Calculated properties

PbGe3O8 in Immm, orthorhombic, neutral germanium-site vacancy (V_Ge) (site 2 of 2), calculated in a cell of 24 atoms | GGA-PBEsol | total spin magnetic moment of the cell: 4 μ_B
PbGe5 in C2/m, monoclinic, (110) face, d_slab = 8.0 Å | r²SCAN+D3(BJ) | calculated electronic band gap: 0.00 eV
antiperovskite TlY3C in Pm-3m, cubic, gallium substitutional on thallium (Ga_Tl), 1 in every 8 substituted | DFT-LDA | calculated energy gap between occupied and unoccupied states: 0.000 eV
C49 TiSi2 in Cmcm, orthorhombic, (001) face, d_slab = 7.1 Å | GGA-PBE (remark: doubtful: it includes the strain energy of another functional's geometry) | γ_surf: 1.59 J m⁻²
TaNbN2 in Pm, neutral N vacancy (site 3 of 6), 24-atom cell, from the pure elements | GGA-PBE | defect formation enthalpy ΔHf: 4.45 eV
BSb, aluminum substitutional on boron (Al_B) in a sheet, 1 in every 16 substituted | GGA-PBE | calculated largest gap near EF: 0.726 eV | calculated energy gap between occupied and unoccupied states: 0.726 eV
AlGa4Sb5 in R3m, rhombohedral, (11-20) face, d_slab = 6.5 Å | PET-MAD-S 1.6 (machine-learned potential) | γ_surf: 0.61 J m⁻²
YGa2 in P6/mmm, Cd substituting for Ga, 1 in 16 | r2SCAN meta-GGA | N(E) within ~0.4 eV of EF: 0.396 states/eV per atom
3R-GaSe, 2D sheet, 3-layer-thick film | DFT-LDA | calculated lowest direct band-gap energy E_dir: 1.113 eV [experimental value: GaSe (R3m): band gap 3.5 eV (film, doped, 1 layer, 77 K, Scanning tunnelling spectroscopy)]
SnTiBa2O6 in Amm2, orthorhombic, neutral tin-on-titanium antisite (Sn_Ti), calculated in a cell of 40 atoms | r2SCAN meta-GGA | calculated largest gap near EF: 2.927 eV | calculated energy gap between occupied and unoccupied states: 2.927 eV
AuInS3 in Cc, monoclinic | GGA-PBEsol (remark: doubtful) | orientationally averaged effective hole mass (harmonic average): 1.500 mₑ
Na4SnS4 in P-421c | GGA-PBEsol | volume: 23.4 Å^3/atom